| crystal | space group | method | mean atomic volume [Å3/atom] | experimental value |
|---|---|---|---|---|
| C11b Zr<sub>2</sub>Cu | - | MACE-MPA-0 (machine-learned potential) | 19.6 | volume 19.33 Å³/atom (diffraction) |
| Sn<sub>4</sub>Pt | Ccce | PBEsol | 23.4 | volume 23.39 Å³/atom (diffraction) |